DFT results

## rhombohedral Rh4BiP3S4 in No. 146, ordered P1 structure with 50% unlike-atom pairs
GGA-PBEsol results
V/N: 16.0 Å³/atom

## tetragonal TaVPt2 in No. 123
GGA-PBEsol results
V/N: 14.8 Å³/atom

## monoclinic C8H10 in No. 14, P = 1 GPa
rVV10 results
V/N: 7.9 Å³/atom
experimental value: C8H10 (P21/c) at ambient pressure: volume 9.18 Å³/atom (160 K, diffraction)

## FeIr3 in Pm-3m, -0.8% uniaxial strain along [001]
r²SCAN results
V/N: 13.8 Å³/atom

## Rb2K2AuBr2Cl in P2/m, +3.6% biaxial strain in the (001) plane
PET-OMAD-S (machine-learned potential) results
V/N: 37.9 Å³/atom

## trigonal VTa2TiN4 in No. 156
GGA-PBEsol results
V/N: 9.9 Å³/atom

## MgPb3Sn2Se6 in P3m1, -2% uniaxial strain along [11-20]
GGA-PBEsol results
V/N: 26.2 Å³/atom

## trigonal Pt7Ni2 in No. 162, spins antiparallel between neighbouring (0001) planes
GGA-PBEsol results
V/N: 14.2 Å³/atom